Simulation summary

Ti5Nb [P6/mmm]
functional: r²SCAN
formation energy: 0.0 eV/atom

TiNi₅ [C2/m]
functional: r²SCAN
volume: 11 Å³/atom

MgBi₂O₄ [C2/m], same cell size and shape as CdBi₂O₄
functional: HSE06
computed band gap: 2.7 eV

TaMoCN [P3m1], -0.5% biaxial strain in the (0001) plane
functional: SevenNet-0 (machine-learned potential)
energy relative to the unstrained cell: 0.749 meV/atom
mean in-plane stress, positive in tension: -2.248 GPa

C3H6O [P21/c], at 6 GPa
functional: r2SCAN+D3(BJ)
remark: doubtful
hole mass (harmonic mean over directions): 3.613 m_e

Pt [R-3m], -1% biaxial strain in the (0001) plane
functional: optB88-vdW
density of states within about 0.2 eV of the Fermi level: 1.683 states/eV per atom
mean Fermi velocity: 3.902 10⁵ m/s

MnGaGe [P4/nmm], +2% (001) biaxial strain, out-of-plane dimension fixed
functional: SOGGA
magnetic moment: 0.6 μB/atom
measured: unstrained MnGaGe (P4/nmm): saturation moment per atom = 0.5533 μB (4.2 K, saturation magnetization)

Pt₇Ni₅ [Pmm2]
functional: HSE06
remark: doubtful: it includes the strain energy of another functional's geometry
formation energy: -0.3 eV/atom

InScBi [P4/nmm]
functional: WC
remark: doubtful: it includes the strain energy of another functional's geometry
formation energy: -0.4 eV/atom

MgHg₃SSe₃ [P3m1]
functional: PBEsol
density: 6.776 g/cm³
mean distance to the nearest neighbour: 2.590 Å
lattice constant a: 4.270 Å
lattice constant c: 13.89 Å
mean distance from the Hg site to its 4 nearest neighbours: 2.623 Å

Ba₂PbTeO₆ [C2/m]
functional: LAK
hole mass (harmonic mean over directions): 0.869 m_e

Mg2CdZnS4 [P3m1], +1.2% biaxial strain in the (0001) plane
functional: PBEsol
electron effective mass: 0.20 m_e

AgBC₄N₄ [P4̄3m]
functional: r2SCAN+D4
volume: 19 Å³/atom

Cs₄RbAuO₂S [P4/mmm]
functional: PBEsol
formation energy: -1.0 eV/atom

ZnLa₂PbO₆ [R3̄]
functional: HSE06
onset of strong absorption (10 per μm): 4.343 eV
reflectance at 589 nm: 13.01 %
refractive index at 589 nm: 2.128
extinction coefficient at 589 nm: 0.000
refractive index at 193 nm: 2.279
extinction coefficient at 193 nm: 0.391

SbCl₅ [P6₃/mmc]
functional: rev-vdW-DF2
computed smallest direct gap: 1.234 eV

HfZr₂PtAu₂Al₃ [Amm2], -3% (001) biaxial strain
functional: LDA
density of states within about 0.2 eV of the Fermi level: 0.369 states/eV per atom

Ca₂BiInS₅ [Cmc2₁]
functional: HSE06
lattice constant a: 3.966 Å
lattice constant b: 17.45 Å
lattice constant c: 12.26 Å
density: 4.417 g/cm³
mean distance to the nearest neighbour: 2.626 Å
shortest distance from S to its first shell of neighbours: 2.394 Å

Mn₄Ru₈SbAs₃ [Pm3̄m], uniaxial [001] strain of -0.75%
functional: PET-OMat-S (machine-learned potential)
energy relative to the unstrained cell: 0.430 meV/atom
uniaxial stress, positive in tension: -1.327 GPa

Ti3MoSi2 [P-3m1]
functional: PET-OMat-S (machine-learned potential)
remark: without LO-TO splitting
highest zone-center phonon: 375 cm-1

IrSn₄ [Ccce]
functional: vdW-DF2
density of states within about 0.2 eV of the Fermi level: 0.390 states/eV per atom

RhCu5 [R32]
functional: r²SCAN
formation energy: 0.0 eV/atom

Mn₂CoIn [F4̄3m], +3.6% (001) biaxial strain
functional: rSCAN
remark: doubtful
magnetic moment: 0.4 μB/atom
measured: unstrained Mn2CoIn (F-43m): saturation moment per atom = 0.475 μB (polycrystal, 5 K, SQUID)

RbKSnCl6 [I-4]
functional: PET-OMAD-S+D3(BJ) (machine-learned potential)
lowest optical phonon at the zone centre (negative if imaginary): 21.98 cm⁻¹

Ru₂HfGe₂ [I4/mmm]
functional: PBEsol+DMFT
largest lasting moment of a d shell in the paramagnet: 0.052 μB
largest instantaneous moment of a d shell: 1.441 μB
mass enhancement of the quasiparticles: 1.076

Hf₃Ni [I4/mmm]
functional: LDA
remark: doubtful: it includes the strain energy of another functional's geometry
formation energy: 0.0 eV/atom

C4H20Al4Cl2P2O6 [P-1]
functional: r2SCAN+D3(BJ)
volume: 11 Å³/atom

Ni₅FeCo₄ [P4/mmm]
functional: r²SCAN
lowest optical phonon at the zone centre (negative if imaginary): 88.56 cm⁻¹

CeMnCuGe2 [I-4m2]
functional: r2SCAN+SOC
density of states within about 0.2 eV of the Fermi level: 0.533 states/eV per atom
largest spin moment on one atom: 3.596 μB
largest orbital moment on one atom, in size: 0.187 μB

Fe2CoPd3Ni2 [R3m]
functional: r²SCAN
magnetic moment: 1.3 μB/atom

wurtzite HgTe, same cell size and shape as CdTe
functional: PBEsol
mean distance to the nearest neighbour: 2.811 Å
mean distance from the Hg site to its 4 nearest neighbours: 2.812 Å

Ba₄Fe [Pm3̄m]
functional: HSE06
computed band gap: 0.0 eV